Relaxed structures from a DFT study of interstitial Cr in BeO (P63mc)

They can include metastable forms and reference structures, such as a clean host or a free molecule. Learned potentials proposed many of the starting structures, and made any amorphous part.

A periodic cell (Be52CrO52, charge +2, net moment 2 μB), relaxed in HSE06 with forces of up to 0.11 eV/Å left:
105
Lattice="6.7271 6.991 0 -2.6908 9.3213 0 4.0363 2.3303 8.741" pbc="T T T"
Be 1.347 3.895 0.001
Be 2.673 6.224 0.003
Be 2.704 10.861 0.001
Be -1.222 10.171 1.282
Be 4.022 14.647 1.35
O -1.283 8.531 1.504
O 1.347 3.875 1.648
O 4.044 3.902 1.648
O -0.003 6.218 1.645
O 5.358 6.235 1.579
O 6.725 8.523 1.594
O 1.325 8.552 1.642
O 3.953 8.597 1.61
O 0.073 10.919 1.563
O 4.041 13.14 1.575
O 2.69 6.223 1.655
O 2.685 10.887 1.651
O 5.39 10.861 1.651
Be 5.168 7.84 2.094
Be 2.697 3.122 2.186
Be 1.344 5.436 2.181
Be 4.004 5.421 2.199
Be 0.031 7.751 2.198
Be 2.64 7.772 2.185
Be 1.358 10.099 2.189
Be 4.016 10.142 2.19
Be 6.742 10.121 2.201
Be 2.68 12.429 2.189
Be 5.397 12.42 2.186
Cr 6.835 6.916 2.813
O 2.694 3.099 3.831
O 1.343 5.436 3.822
O 4.031 5.435 3.841
O 0.002 7.772 3.84
O 2.684 7.773 3.827
O 5.366 7.77 3.833
O 1.346 10.104 3.838
O 4.029 10.105 3.834
O 6.729 10.096 3.833
O 2.696 12.438 3.839
O 5.375 12.438 3.824
O 4.039 14.786 4.049
O 8.074 7.755 4.061
Be 1.35 3.892 4.361
Be 4.032 3.875 4.365
Be 2.673 6.216 4.363
Be 1.348 8.55 4.37
Be 4.004 8.564 4.374
Be 0.004 10.872 4.382
Be 2.687 10.885 4.365
Be 5.379 10.886 4.359
Be 4.042 13.209 4.379
Be 6.729 13.2 4.36
Be 5.312 6.158 4.496
Be 6.762 8.617 4.48
Be 5.463 15.508 4.536
O 4.042 3.889 6.034
O 2.686 6.214 6.006
O 1.348 8.549 6.033
O 4.035 8.545 6.004
O 5.386 10.879 5.999
O 8.068 10.878 6.007
O 6.73 13.205 6.003
O 5.354 6.229 6.079
O 6.705 8.562 6.074
O 9.435 8.554 6.062
O 2.683 10.882 6.057
O 4.034 13.196 6.053
O 5.409 15.526 6.117
Be 2.677 3.122 6.519
Be 2.701 7.759 6.529
Be 1.337 10.088 6.517
Be 4.062 10.09 6.513
Be 2.696 12.445 6.508
Be 5.399 12.421 6.527
Be 8.07 12.434 6.532
Be 4.014 5.45 6.562
Be 5.367 7.782 6.586
Be 8.066 7.774 6.561
Be 6.72 10.116 6.561
Be 6.738 14.735 6.571
Be 4.036 14.769 6.557
O 4.029 5.444 8.205
O 6.737 5.471 8.195
O 2.712 7.747 8.178
O 5.377 7.77 8.224
O 8.056 7.78 8.207
O 4.069 10.077 8.158
O 6.718 10.106 8.203
O 9.387 10.124 8.178
O 5.415 12.418 8.176
O 8.076 12.442 8.19
O 6.72 14.732 8.202
O 2.707 12.451 8.3
O 8.063 17.068 8.299
Be 3.951 3.933 8.646
Be 9.332 8.596 8.637
Be 2.763 10.826 8.562
Be 4.186 13.292 8.645
Be 4.047 8.529 8.738
Be 5.392 10.874 8.729
Be 8.022 10.912 8.694
Be 9.419 13.201 8.74
Be 8.078 15.388 8.661
Be 5.388 15.554 8.736

A periodic cell (Be52CrO52, charge +1, net moment 1 μB), relaxed in HSE06 with forces of up to 0.15 eV/Å left:
105
Lattice="6.7271 6.991 0 -2.6908 9.3213 0 4.0363 2.3303 8.741" pbc="T T T"
O -1.264 8.494 1.482
Be -1.246 10.147 1.548
O 1.351 3.882 1.643
O 4.043 3.899 1.642
O 0.001 6.207 1.64
O 2.687 6.223 1.647
O 5.343 6.224 1.566
O 1.33 8.549 1.639
O 3.959 8.594 1.611
O 6.705 8.581 1.566
O 0.066 10.915 1.579
O 2.684 10.883 1.645
O 5.385 10.87 1.644
O 4.039 13.132 1.585
Be 4.043 14.652 1.572
Be 5.216 7.87 2.091
Be 2.7 3.126 2.183
Be 1.347 5.436 2.176
Be 4.015 5.431 2.185
Be 0.026 7.745 2.185
Be 2.649 7.772 2.18
Be 1.359 10.097 2.187
Be 4.017 10.138 2.185
Be 6.737 10.123 2.185
Be 2.677 12.423 2.186
Be 5.397 12.414 2.184
Cr 6.823 6.945 2.81
O 2.697 3.106 3.827
O 1.347 5.436 3.82
O 4.036 5.439 3.83
O 0.003 7.765 3.831
O 2.679 7.774 3.823
O 1.347 10.103 3.831
O 4.027 10.109 3.828
O 6.731 10.1 3.826
O 2.693 12.432 3.831
O 5.381 12.427 3.822
O 5.338 7.796 3.864
O 8.09 7.77 4.076
O 4.044 14.744 4.072
Be 1.352 3.889 4.357
Be 4.038 3.883 4.361
Be 2.682 6.218 4.356
Be 1.341 8.55 4.364
Be 4.007 8.562 4.374
Be 0.006 10.876 4.389
Be 2.686 10.884 4.364
Be 5.381 10.88 4.356
Be 4.043 13.2 4.389
Be 6.728 13.199 4.357
Be 5.345 6.169 4.457
Be 6.752 8.605 4.459
Be 5.44 15.503 4.5
O 4.042 3.895 6.02
O 2.686 6.217 6.001
O 1.343 8.546 6.021
O 4.026 8.549 6.01
O 2.687 10.879 6.033
O 5.387 10.876 5.998
O 8.07 10.879 6.006
O 6.728 13.203 6.003
O 5.358 6.23 6.067
O 6.705 8.565 6.069
O 9.44 8.561 6.057
O 4.036 13.183 6.056
O 5.408 15.523 6.107
Be 2.686 3.122 6.525
Be 2.694 7.764 6.529
Be 8.071 7.773 6.547
Be 1.341 10.091 6.531
Be 4.054 10.093 6.516
Be 2.692 12.437 6.53
Be 5.393 12.42 6.534
Be 8.071 12.434 6.53
Be 4.035 14.762 6.547
Be 4.021 5.453 6.552
Be 5.366 7.78 6.573
Be 6.722 10.112 6.557
Be 6.734 14.74 6.566
O 4.028 5.451 8.192
O 6.73 5.457 8.196
O 2.704 7.756 8.178
O 5.378 7.771 8.216
O 8.059 7.776 8.198
O 4.066 10.081 8.154
O 6.722 10.107 8.2
O 9.395 10.121 8.177
O 2.698 12.443 8.24
O 5.403 12.42 8.183
O 8.073 12.441 8.186
O 6.723 14.738 8.201
O 8.066 17.069 8.234
Be 9.363 8.575 8.648
Be 2.746 10.839 8.588
Be 3.985 3.925 8.654
Be 5.383 6.223 8.732
Be 4.044 8.535 8.728
Be 6.716 8.552 8.734
Be 5.388 10.874 8.726
Be 8.036 10.904 8.695
Be 6.732 13.197 8.736
Be 9.416 13.206 8.731
Be 4.12 13.255 8.655
Be 8.075 15.443 8.664
Be 5.383 15.547 8.727

A periodic cell (Be52CrO52), relaxed in HSE06 with forces of up to 0.21 eV/Å left:
105
Lattice="6.7271 6.991 0 -2.6908 9.3213 0 4.0363 2.3303 8.741" pbc="T T T"
Be 1.365 3.917 0
Be 0.018 6.183 -0.001
Be 1.401 8.54 0.005
Be 4.031 8.563 0.024
Be 0.019 10.871 0.026
Be 2.691 10.877 0.011
Be 5.359 10.927 0.006
Be 1.312 13.161 0.004
Be 4.021 13.195 0.024
Cr 6.726 6.988 0.767
O 1.364 3.92 1.648
O 5.167 6.09 1.61
O 0.021 6.186 1.646
O 2.651 6.212 1.647
O -1.124 8.437 1.611
O 6.724 8.791 1.61
O 3.998 3.837 1.653
O 1.407 8.538 1.65
O 4.047 8.559 1.664
O 0.005 10.862 1.667
O 2.691 10.878 1.658
O 5.359 10.934 1.651
O 4.02 13.212 1.665
Be 2.67 3.082 2.195
Be 1.344 5.439 2.195
Be 3.944 5.379 2.206
Be 0.098 7.721 2.205
Be 2.723 7.763 2.188
Be 5.41 7.768 2.207
Be -1.353 10.064 2.215
Be 1.354 10.089 2.192
Be 4.042 10.113 2.189
Be 6.723 10.207 2.203
Be 2.677 12.429 2.192
Be 5.37 12.463 2.19
Be 4.013 14.784 2.21
O 1.343 5.437 3.847
O 2.701 7.765 3.838
O 5.385 7.77 3.828
O 8.075 7.764 3.841
O 1.348 10.094 3.848
O 4.04 10.105 3.843
O 6.728 10.124 3.848
O 2.683 12.428 3.848
O 5.379 12.445 3.842
O 4.033 14.757 3.832
O 2.682 3.097 3.852
O 4.016 5.422 3.856
O 0.024 7.757 3.852
Be 1.347 3.89 4.382
Be 4.027 3.875 4.384
Be 2.682 6.217 4.373
Be 5.378 6.213 4.354
Be 1.356 8.541 4.377
Be 4.038 8.545 4.359
Be 6.725 8.556 4.353
Be 0.001 10.87 4.378
Be 2.69 10.875 4.375
Be 5.384 10.892 4.368
Be 4.032 13.205 4.372
Be 6.73 13.204 4.382
Be 5.387 15.524 4.358
O 4.037 3.889 6.043
O 2.68 6.226 6.015
O 5.387 6.218 5.999
O 1.342 8.545 6.025
O 4.036 8.538 6.002
O 9.41 8.54 6.037
O 6.719 8.553 5.999
O 2.697 10.87 6.037
O 5.393 10.883 6.011
O 8.076 10.882 6.028
O 4.037 13.201 6.021
O 6.726 13.204 6.03
O 5.379 15.52 6.004
Be 4.034 5.471 6.515
Be 8.042 7.747 6.51
Be 5.382 7.769 6.535
Be 4.067 10.084 6.514
Be 6.735 10.101 6.55
Be 4.032 14.75 6.546
Be 2.685 3.11 6.563
Be 2.686 7.777 6.553
Be 1.343 10.091 6.561
Be 2.699 12.429 6.561
Be 5.385 12.429 6.56
Be 8.072 12.435 6.563
Be 6.724 14.756 6.558
O 7.972 7.705 8.147
O 4.139 10.045 8.15
O 6.711 5.419 8.201
O 4.032 5.552 8.151
O 2.683 7.792 8.204
O 5.382 7.768 8.186
O 6.75 10.094 8.203
O 9.373 10.126 8.207
O 2.743 12.447 8.207
O 5.396 12.42 8.214
O 8.074 12.446 8.215
O 6.711 14.752 8.212
O 8.063 17.036 8.204
Be 4.034 4.125 8.71
Be 9.21 8.425 8.7
Be 6.688 8.545 8.74
Be 2.906 10.767 8.705

A periodic cell (Be52CrO52, charge -1, net moment 3 μB), relaxed in HSE06 with forces of up to 0.21 eV/Å left:
105
Lattice="6.7271 6.991 0 -2.6908 9.3213 0 4.0363 2.3303 8.741" pbc="T T T"
Be 0.014 1.574 0.001
O 1.446 8.23 1.171
O -1.435 8.525 1.471
O 2.882 10.994 1.539
O -0.157 11.075 1.481
O 4.048 3.897 1.618
O 1.322 3.964 1.636
O 2.714 6.191 1.641
O 5.369 6.227 1.623
O -0.023 6.262 1.634
O 4.048 8.553 1.613
O 6.727 8.553 1.638
O 5.423 10.894 1.635
O 4.044 13.248 1.619
Be 0.081 7.936 1.905
Be -1.209 10.058 2.045
Be 2.667 3.163 2.127
Be 5.393 7.782 2.143
Be 4.06 10.116 2.144
Be 2.714 12.447 2.134
Be 4.028 14.781 2.123
Be 4.035 5.44 2.154
Be 1.326 5.505 2.162
Be 2.652 7.792 2.152
Cr 1.362 9.821 2.221
Be 6.746 10.107 2.153
Be 5.39 12.465 2.153
Be -0.007 9.148 3.501
O 2.661 3.166 3.812
O 4.038 5.415 3.815
O 1.322 5.491 3.825
O 5.418 7.771 3.805
O 4.023 10.101 3.822
O 6.733 10.104 3.815
O 2.689 12.437 3.805
O 5.36 12.429 3.814
O 3.972 14.763 3.817
O 2.847 7.671 3.882
O 8.099 7.732 3.91
O 6.525 14.748 4.129
O 1.255 10.253 4.164
Be 1.33 3.94 4.332
Be 4.038 3.89 4.341
Be 5.341 6.222 4.345
Be 1.585 8.503 4.291
Be 6.726 8.55 4.343
Be 5.372 10.884 4.33
Be 4.016 13.209 4.336
Be 2.716 6.177 4.379
Be 4.095 8.537 4.354
Be 2.692 10.924 4.396
Be 6.687 13.209 4.394
Be -0.047 11.046 4.504
Be 5.185 15.461 4.551
O 4.033 3.897 5.996
O 2.697 6.206 6.024
O 5.358 6.233 6
O 1.386 8.533 6.012
O 4.052 8.551 5.991
O 6.71 8.553 5.979
O 2.707 10.916 6.017
O 5.385 10.893 5.974
O 8.087 10.905 5.967
O 4.031 13.241 5.985
O 6.732 13.192 6.036
O 9.36 8.604 6.095
O 5.318 15.574 6.114
Be 2.705 7.769 6.547
Be 5.376 7.789 6.542
Be 1.336 10.103 6.499
Be 4.027 10.102 6.483
Be 6.758 10.107 6.463
Be 8.077 12.435 6.545
Be 2.691 12.456 6.527
Be 5.378 12.457 6.517
Be 6.737 14.773 6.516
Be 2.686 3.154 6.575
Be 4.032 5.446 6.551
Be 8.034 7.808 6.595
Be 3.993 14.783 6.577
O 6.814 10.086 8.046
O 3.99 10.092 8.072
O 2.677 12.453 8.141
O 5.381 12.466 8.135
O 8.039 17.092 8.135
O 4.047 5.457 8.194
O 6.707 5.492 8.171
O 2.695 7.777 8.192
O 5.378 7.804 8.185
O 8.06 7.794 8.214
O 9.437 10.129 8.2
O 8.096 12.434 8.172
O 6.728 14.79 8.161
Be 5.415 10.845 8.449
Be 2.654 10.881 8.614
Be 5.374 6.256 8.738
Be 4.031 8.579 8.715
Be 6.725 8.585 8.734
Be 9.414 8.563 8.716
Be 8.08 10.889 8.708
Be 6.756 13.239 8.695
Be 9.426 13.22 8.733
Be 4.017 13.258 8.675
Be 5.38 15.557 8.713
Be 8.069 15.554 8.707

A periodic cell (Be52CrO52, charge -2, net moment 2 μB), relaxed in HSE06:
105
Lattice="6.7271 6.991 0 -2.6908 9.3213 0 4.0363 2.3303 8.741" pbc="T T T"
Be 0.019 1.578 0.023
Be 1.333 3.924 0.006
Be 5.38 10.892 0.041
O 1.35 8.21 1.15
O -1.432 8.525 1.517
O 4.094 8.503 1.547
O 2.825 11.03 1.512
O -0.135 11.068 1.496
O 4.038 3.92 1.627
O 1.342 3.959 1.64
O -0.03 6.241 1.64
O 2.702 6.212 1.636
O 5.365 6.229 1.627
O 6.737 8.556 1.643
O 5.463 10.918 1.622
O 4.036 13.25 1.62
Be 0.025 7.891 2.012
Be 2.654 7.877 2.041
Be 2.668 3.169 2.131
Be 5.417 7.791 2.136
Be -1.122 10.014 2.145
Be 6.715 10.115 2.14
Be 5.38 12.413 2.144
Be 2.711 12.459 2.124
Be 4.015 14.774 2.128
Be 1.323 5.506 2.16
Be 4.019 5.464 2.164
Cr 1.325 9.796 2.152
Be 3.59 9.871 2.287
Be 0.194 9.054 3.63
Be 2.123 8.857 3.711
O 2.666 3.156 3.818
O 4.024 5.41 3.824
O 1.321 5.491 3.825
O 5.461 7.768 3.815
O 6.742 10.1 3.824
O 2.686 12.442 3.809
O 5.341 12.397 3.822
O 3.927 14.758 3.814
O 2.951 7.643 3.946
O 8.128 7.734 3.9
O 4.022 10.073 3.904
O 6.4 14.671 3.969
O 1.298 10.272 4.129
Be 1.331 3.942 4.327
Be 4.034 3.897 4.343
Be 5.327 6.218 4.347
Be 6.755 8.55 4.343
Be 5.378 10.871 4.325
Be 4.018 13.208 4.329
Be 2.695 6.194 4.398
Be 4.172 8.495 4.427
Be 2.702 10.965 4.439
Be 6.676 13.21 4.377
Be -0.036 11.027 4.491
Be 5.173 15.457 4.482
O 4.033 3.902 5.997
O 2.685 6.203 6.038
O 5.354 6.235 6.006
O 4.067 8.545 6.032
O 6.719 8.55 5.984
O 2.701 10.932 6.039
O 5.387 10.891 5.987
O 8.086 10.908 5.967
O 4.025 13.242 5.985
O 6.725 13.209 6.019
O 1.349 8.563 6.121
O 9.362 8.606 6.083
O 5.319 15.569 6.066
Be 2.656 7.788 6.543
Be 1.329 10.085 6.529
Be 4.015 10.1 6.489
Be 6.758 10.108 6.466
Be 8.068 12.449 6.545
Be 2.686 12.464 6.546
Be 5.379 12.465 6.508
Be 6.751 14.797 6.517
Be 2.69 3.153 6.569
Be 4.021 5.455 6.564
Be 5.38 7.784 6.566
Be 8.043 7.797 6.581
Be 4 14.786 6.563
O 6.798 10.091 8.049
O 3.963 10.088 8.066
O 5.37 12.464 8.123
O 4.049 5.454 8.196
O 6.707 5.493 8.166
O 2.689 7.775 8.205
O 5.38 7.804 8.196
O 8.059 7.796 8.206
O 9.445 10.13 8.184
O 8.081 12.441 8.164
O 2.683 12.458 8.157
O 6.702 14.796 8.17
O 8.035 17.117 8.172
Be 5.378 10.839 8.437
Be 4.013 8.574 8.732
Be 6.722 8.586 8.737
Be 9.411 8.572 8.724
Be 2.654 10.888 8.653
Be 8.095 10.898 8.683
Be 4.014 13.262 8.682
Be 6.749 13.251 8.689
Be 5.375 15.561 8.722
Be 8.063 15.554 8.701

A periodic cell (Be52CrO52, charge -3, net moment 3 μB), relaxed in HSE06 with forces of up to 0.17 eV/Å left:
105
Lattice="6.7271 6.991 0 -2.6908 9.3213 0 4.0363 2.3303 8.741" pbc="T T T"
Be 0.01 6.279 0.018
Be 1.344 8.589 0.018
Be 4.045 8.604 0.004
Be 2.712 10.931 0.028
Be 4.05 13.283 0.029
Be 5.412 6.325 0.083
Be -1.447 8.75 0.123
Be 1.375 13.274 0.067
O 0.392 0.56 0.943
O 1.63 4.112 1.528
O 5.059 11.149 1.539
O 4.151 3.969 1.636
O 0.062 10.782 1.592
O 0.053 6.193 1.671
O 2.72 6.319 1.67
O 5.315 6.286 1.743
O 1.351 8.555 1.685
O 3.928 8.613 1.661
Be 6.804 8.703 1.716
O 2.641 10.912 1.669
O 4.008 13.321 1.674
O -1.202 8.309 1.828
Be 4.032 5.442 2.182
Be 1.439 5.498 2.185
Be 2.675 7.82 2.205
Be -1.174 9.888 2.183
Be 1.363 10.114 2.191
Be 4.012 10.159 2.185
Cr 6.679 10.414 2.242
Be 2.669 12.487 2.17
Be 5.329 12.552 2.183
Be 4.024 14.83 2.228
Be 2.136 2.804 2.258
Be 0.098 7.684 2.268
Be 5.194 7.861 2.345
Be 6.721 8.62 3.745
O 2.685 12.454 3.837
O 5.381 12.472 3.85
O 2.629 3.073 3.854
O 4.006 5.446 3.854
O 1.364 5.455 3.864
O 0.053 7.744 3.919
O 8.142 7.679 3.877
O 2.679 7.811 3.872
O 1.345 10.113 3.851
O 4.024 10.141 3.864
O 4.019 14.798 3.87
O 5.266 7.75 3.953
Be 3.987 3.887 4.305
O 6.685 10.15 4.255
Be 4.042 13.254 4.342
Be 5.362 6.236 4.404
Be 2.691 6.25 4.379
Be 1.352 8.572 4.413
Be 4.019 8.596 4.441
Be -0.026 10.862 4.408
Be 2.678 10.9 4.36
Be 6.746 13.203 4.405
Be 5.397 15.526 4.418
Be 1.33 3.891 4.461
Be 5.346 10.91 4.481
O 4.094 13.279 5.943
O 4.027 3.923 5.955
O 2.688 6.284 6.012
O 5.404 6.251 6.025
O 9.426 8.574 6.038
O 2.678 10.903 5.988
O 6.744 13.237 6.045
O 1.352 8.598 6.053
O 4.027 8.617 6.068
O 5.321 10.952 6.113
O 8.102 10.951 6.077
O 5.411 15.565 6.058
O 6.748 8.567 6.22
Be 2.743 12.489 6.399
Be 2.683 3.144 6.537
Be 4.049 5.499 6.492
Be 6.723 10.109 6.543
Be 2.703 7.831 6.583
Be 5.42 7.836 6.572
Be 8.061 7.823 6.609
Be 1.346 10.159 6.59
Be 4.007 10.168 6.633
Be 5.388 12.484 6.583
Be 8.089 12.476 6.581
Be 4.061 14.808 6.554
Be 6.742 14.801 6.59
O 2.869 12.548 7.913
O 4.057 5.539 8.072
O 9.38 10.16 8.131
O 6.784 5.496 8.18
O 5.376 7.84 8.212
O 2.7 7.851 8.2
O 6.725 10.172 8.234
O 5.433 12.487 8.211
O 8.077 12.482 8.199
O 6.764 14.805 8.221
O 8.074 17.156 8.225
O 8.113 7.829 8.263
O 4.026 10.169 8.258
Be 4.12 3.91 8.497
Be 5.426 6.278 8.712
Be 6.743 8.607 8.733
Be 4.076 13.26 8.677
Be 9.415 13.255 8.732

A periodic cell (Be52CrO52, charge -4, net moment 2 μB), relaxed in HSE06 with forces of up to 0.12 eV/Å left:
105
Lattice="6.7271 6.991 0 -2.6908 9.3213 0 4.0363 2.3303 8.741" pbc="T T T"
Be 0.009 1.586 0.034
Be 1.334 3.928 0.02
Be -0.014 6.268 0.014
Be 2.683 6.278 0.013
Be 5.392 10.902 0.064
O 1.346 8.191 1.097
O -0.175 11.071 1.442
O 2.89 11.052 1.44
O 4.069 8.519 1.533
O -1.419 8.552 1.508
O 4.031 3.927 1.625
O 2.704 6.223 1.646
O 5.362 6.241 1.625
O 6.644 8.62 1.609
O 5.497 10.968 1.623
O 4.037 13.272 1.617
O 1.358 3.968 1.65
O -0.017 6.269 1.659
Be 0.076 7.973 1.946
Be 2.59 7.99 1.983
Be 2.683 3.13 2.14
Be 5.394 7.821 2.121
Be 6.709 10.122 2.135
Be 2.706 12.441 2.114
Be 5.386 12.446 2.14
Be 4.028 14.796 2.114
Be 1.333 5.523 2.168
Be 4.018 5.478 2.161
Cr 1.364 9.964 2.188
Be -0.879 9.912 2.268
Be 3.516 9.88 2.339
Be 2.182 8.927 3.697
Be 0.337 8.956 3.652
O 2.679 3.122 3.827
O 4.021 5.414 3.823
O 1.332 5.491 3.836
O 5.44 7.756 3.81
O 6.766 10.115 3.826
O 5.35 12.407 3.827
O 2.691 12.459 3.801
O 3.936 14.761 3.812
O 8.018 7.745 3.914
O 4.154 10.045 3.91
O 2.934 7.673 4.008
O 6.411 14.665 4.031
Be 2.618 10.869 4.182
Be 1.352 3.928 4.328
Be 4.036 3.882 4.332
Be 5.333 6.22 4.335
Be 6.724 8.558 4.332
Be 5.409 10.879 4.327
Be 4.02 13.206 4.327
Be 2.7 6.218 4.402
Be 4.18 8.5 4.439
Be -0.056 10.917 4.437
Be 6.678 13.21 4.387
Be 5.187 15.498 4.47
O 1.186 9.907 4.602
O 4.032 3.897 5.984
O 2.705 6.179 6.046
O 5.354 6.236 6.003
O 6.685 8.559 5.99
O 2.725 10.939 5.98
O 5.397 10.898 5.992
O 8.082 10.922 5.962
O 6.718 13.186 6.032
O 4.028 13.25 5.98
O 4.066 8.538 6.054
O 9.278 8.649 6.097
O 5.313 15.58 6.077
O 1.358 8.431 6.325
Be 1.318 10.02 6.268
Be 3.991 10.112 6.46
Be 6.758 10.114 6.46
Be 2.68 12.43 6.507
Be 8.077 12.448 6.541
Be 5.371 12.457 6.503
Be 2.678 3.152 6.562
Be 4.031 5.437 6.563
Be 2.688 7.747 6.598
Be 5.374 7.792 6.576
Be 8.023 7.813 6.587
Be 4.001 14.793 6.556
Be 6.726 14.767 6.557
O 3.944 10.097 8.044
O 6.81 10.102 8.033
O 8.094 12.449 8.147
O 2.666 12.459 8.124
O 5.357 12.465 8.107
O 4.058 5.463 8.189
O 6.694 5.5 8.156
O 2.727 7.768 8.25
O 5.383 7.813 8.208
O 8.042 7.802 8.217
O 9.436 10.142 8.176
O 6.654 14.792 8.192
O 8.02 17.13 8.173
Be 5.365 10.844 8.412
Be 2.622 10.896 8.632
Be 8.057 15.576 8.65
Be 9.42 8.574 8.707
Be 8.097 10.912 8.684
Be 6.751 13.248 8.664
Be 3.986 13.251 8.658
Be 5.356 15.566 8.731

A periodic cell (Be52CrO52, charge +6), relaxed in HSE06 with forces of up to 0.15 eV/Å left:
105
Lattice="6.7271 6.991 0 -2.6908 9.3213 0 4.0363 2.3303 8.741" pbc="T T T"
Be 1.35 3.907 0.009
Be -0.004 6.219 0.001
Be 2.676 6.233 0.003
Be 1.346 8.555 0.007
Be 3.993 8.586 0.034
Be 2.69 10.88 0.018
Be 5.371 10.892 0.004
Be 1.339 13.202 0.013
Be 0.053 10.907 0.069
Be 4.031 13.148 0.061
Cr 6.764 6.979 0.894
O 1.348 3.886 1.671
O 4.042 3.905 1.704
O -0.009 6.228 1.658
O 2.694 6.23 1.659
O 5.456 6.28 1.729
O 6.721 8.455 1.725
O 1.326 8.559 1.687
O 4.016 8.572 1.672
O 0.03 10.894 1.737
O 2.679 10.884 1.732
O 5.39 10.879 1.66
O 4.016 13.174 1.716
O -1.433 8.6 1.763
Be 2.687 3.153 2.215
Be 3.884 5.39 2.24
Be 1.343 5.452 2.194
Be 2.673 7.773 2.2
Be 1.372 10.086 2.195
Be 4.047 10.134 2.201
Be 6.728 10.291 2.244
Be 2.66 12.413 2.189
Be 5.408 12.414 2.214
Be 0.165 7.661 2.263
Be 5.173 7.899 2.396
Be -1.163 10.242 2.429
Be 4.005 14.524 2.415
O 1.343 5.455 3.839
O 4.042 5.463 3.847
O -0.015 7.766 3.842
O 2.687 7.777 3.834
O 6.732 10.102 3.831
O 5.398 12.429 3.848
O 2.689 3.132 3.902
O 5.373 7.782 3.899
O 8.076 7.789 3.938
O 4.054 10.096 3.856
O 4.04 14.764 3.91
O 1.337 10.114 4.037
O 2.687 12.442 4.03
Be 2.751 10.851 4.236
Be 3.994 3.952 4.318
Be 1.311 3.936 4.382
Be 2.66 6.242 4.389
Be 5.376 6.234 4.439
Be 1.341 8.446 4.38
Be 3.994 8.55 4.426
Be 6.694 8.594 4.439
Be -0.039 10.936 4.396
Be 5.4 10.889 4.393
Be 4.144 13.217 4.424
Be 6.732 13.189 4.418
Be 5.403 15.517 4.447
Be 1.353 10.049 5.909
Be 2.728 12.455 5.918
O 5.401 6.238 6.039
O 2.668 6.253 6.021
O 1.326 8.52 6.023
O 4.026 8.531 6.032
O 6.696 8.572 6.04
O 5.413 10.89 6.022
O 8.059 10.905 6.031
O 4.063 13.21 6.043
O 5.368 15.51 6.047
O 4.037 3.92 6.15
O 9.403 8.553 6.147
O 6.721 13.215 6.056
O 2.702 10.873 6.158
Be 2.629 3.169 6.366
Be 4.025 5.646 6.525
Be 7.894 7.676 6.534
Be 4.202 10.019 6.518
Be 2.671 7.787 6.59
Be 5.371 7.782 6.597
Be 6.731 10.122 6.591
Be 5.405 12.429 6.599
Be 8.058 12.468 6.584
Be 4.027 14.746 6.606
Be 6.715 14.745 6.601
Be 2.763 10.842 7.811
Be 4.079 3.997 7.854
Be 9.352 8.472 7.851
O 4.035 5.501 8.158
O 8.033 7.743 8.162
O 2.667 7.805 8.234
O 5.379 7.78 8.229
O 4.073 10.094 8.155
O 6.747 10.114 8.233
O 9.497 10.064 8.248
O 8.074 12.433 8.238
O 6.713 5.415 8.251
O 5.363 12.437 8.255
O 6.73 14.78 8.256
O 2.591 12.371 8.386
O 8.076 17.221 8.383

A periodic cell (Be52CrO52, charge +5, net moment 1 μB), relaxed in HSE06 with forces of up to 0.26 eV/Å left:
105
Lattice="6.7271 6.991 0 -2.6908 9.3213 0 4.0363 2.3303 8.741" pbc="T T T"
Be 1.351 3.905 0.02
Be -0.004 6.219 0.008
Be 2.678 6.232 0.008
Be 1.345 8.557 0.016
Be 3.994 8.588 0.043
Be 2.685 10.884 0.026
Be 5.374 10.892 0.011
Be 1.338 13.197 0.019
Be 0.022 10.887 0.082
Be 4.04 13.17 0.06
Cr 6.677 6.963 0.831
O 1.345 3.887 1.673
O 4.042 3.909 1.705
O -0.01 6.237 1.657
O 2.699 6.229 1.66
O 5.438 6.284 1.728
O 1.326 8.561 1.687
O 4.027 8.572 1.678
O 0.013 10.887 1.75
O 2.677 10.891 1.735
O 5.395 10.871 1.662
O 4.028 13.187 1.72
O 6.742 8.467 1.798
O -1.432 8.621 1.81
Be 2.681 3.139 2.211
Be 3.916 5.408 2.237
Be 1.335 5.455 2.192
Be 0.075 7.72 2.222
Be 2.676 7.774 2.2
Be 1.353 10.092 2.191
Be 4.047 10.134 2.198
Be 6.736 10.193 2.216
Be 2.673 12.432 2.19
Be 5.416 12.407 2.209
Be 5.252 7.967 2.399
Be -1.233 10.186 2.414
Be 4.123 14.567 2.404
O 1.342 5.457 3.84
O -0.017 7.765 3.84
O 2.686 7.777 3.836
O 6.732 10.107 3.839
O 5.397 12.43 3.848
O 2.69 3.135 3.902
O 4.039 5.463 3.853
O 5.369 7.786 3.915
O 4.054 10.098 3.857
O 4.04 14.76 3.917
O 8.084 7.793 3.967
O 1.341 10.114 4.035
O 2.687 12.441 4.027
Be 2.751 10.851 4.24
Be 3.994 3.951 4.316
Be 1.309 3.934 4.376
Be 2.661 6.242 4.384
Be 5.381 6.235 4.429
Be 1.335 8.444 4.368
Be 4.001 8.544 4.423
Be 6.705 8.592 4.436
Be -0.043 10.932 4.378
Be 5.408 10.89 4.388
Be 4.138 13.223 4.417
Be 6.732 13.198 4.408
Be 5.402 15.526 4.443
Be 1.355 10.046 5.919
Be 2.73 12.453 5.944
O 5.402 6.238 6.039
O 2.666 6.252 6.021
O 1.325 8.516 6.017
O 4.023 8.53 6.035
O 6.691 8.575 6.046
O 5.413 10.892 6.024
O 8.061 10.905 6.032
O 4.064 13.209 6.041
O 4.037 3.922 6.146
O 9.405 8.553 6.143
O 6.72 13.214 6.056
O 5.366 15.505 6.053
O 2.707 10.87 6.152
Be 2.628 3.17 6.393
Be 4.025 5.645 6.524
Be 7.888 7.673 6.526
Be 4.201 10.019 6.521
Be 2.669 7.786 6.592
Be 5.37 7.781 6.598
Be 6.732 10.124 6.593
Be 5.403 12.43 6.603
Be 8.056 12.466 6.584
Be 4.027 14.742 6.61
Be 6.714 14.743 6.603
Be 9.358 8.438 7.819
Be 2.765 10.839 7.831
Be 4.098 4.002 7.86
O 4.036 5.506 8.152
O 8.03 7.738 8.154
O 2.67 7.798 8.234
O 5.38 7.779 8.232
O 4.081 10.09 8.15
O 6.749 10.116 8.237
O 9.489 10.063 8.215
O 8.073 12.434 8.24
O 6.711 5.409 8.256
O 5.361 12.438 8.259
O 6.733 14.78 8.258
O 8.077 17.182 8.344
O 2.591 12.37 8.364
